Calculated properties

* Mn$_2$Ti (P6$_3$/mmc): vdW-DF2 formation energy -0.3 eV per atom; vs observed: formation enthalpy -87 kJ/mol, or -0.3 eV per atom (give or take 0.023, at 298 K, by drop calorimetry)
* CsCl-type AuSc: HSE06 formation energy -0.8 eV per atom; vs observed: formation enthalpy -152 kJ/mol